Sr2MnGaO5 (Ima2): calculated and measured properties

Volume: calculated: r2SCAN+U 13.35 Å³/atom; r2SCAN+rVV10 13.15 Å³/atom; PBE 13.63 Å³/atom; PBE+U 13.94 Å³/atom; r2SCAN+U+rVV10 13.21 Å³/atom; r²SCAN 13.29 Å³/atom | lab: 13.39 Å³/atom (diffraction); 13.46 Å³/atom (diffraction); 13.32 Å³/atom (diffraction)